PBEsol+U run on monoclinic Bi₃AgO₆ (No. 10) finished: theoretical direct gap E_g,dir = 0.618 eV
DD-r2SCANH run on CaHOF (R3m), +1.6% biaxial strain in the (0001) plane finished: theoretical direct gap E_g,dir = 9.568 eV
mBEEF run on RbGaIn2Cl6 (R3), on the lattice of RbScIn2Cl6 finished: theoretical direct gap E_g,dir = 3.228 eV
PBE0 run on rhombohedral Al₂Ga₂InAs₅ (No. 160) finished: theoretical direct gap E_g,dir = 1.856 eV
HSE06 run on rhombohedral Zn₄BeS₃Te₂ (No. 160), +1% biaxial strain in the (10-10) plane finished: theoretical direct gap E_g,dir = 1.256 eV, ΔE vs. the undeformed cell = 1.568 meV atom⁻¹, average in-plane normal stress (+ tensile, − compressive) = 1.122 GPa
RS-DDH run on triclinic SnK₂Se₃ (No. 2), -0.5% biaxial strain in the (001) plane finished: theoretical direct gap E_g,dir = 3.248 eV
LDA run on rhombohedral GaS (No. 166), -0.5% uniaxial strain along [0001] finished: theoretical direct gap E_g,dir = 1.388 eV [measured: GaS (3-layer polytype, R-3m): band gap 2.55 eV (film, room-temperature photoluminescence)]
SCAN+rVV10 run on rhombohedral AlB₆N₄P₃ (No. 160), +1.5% biaxial strain in the (0001) plane finished: theoretical direct gap E_g,dir = 1.139 eV
HSE06 run on Cu2CdZrS2Se2 (Fmm2) finished: theoretical direct gap E_g,dir = 1.995 eV, directional harmonic mean hole mass ⟨1/m_h*⟩⁻¹ = 1.025 m₀
r2SCAN run on trigonal ZnCd₃S₂Se₂ (No. 156) finished: theoretical direct gap E_g,dir = 1.267 eV
M06-2X run on Al4P2AsSb (Amm2), +0.75% biaxial strain in the (001) plane finished: theoretical direct gap E_g,dir = 3.471 eV
HSE06 run on trigonal NbLiO₃, +3.6% shear strain between [0001] and [1-100] finished: theoretical direct gap E_g,dir = 4.980 eV [measured: unstrained NbLiO3 (R3c): smallest direct gap 3.8 eV (single crystal, optical absorption)]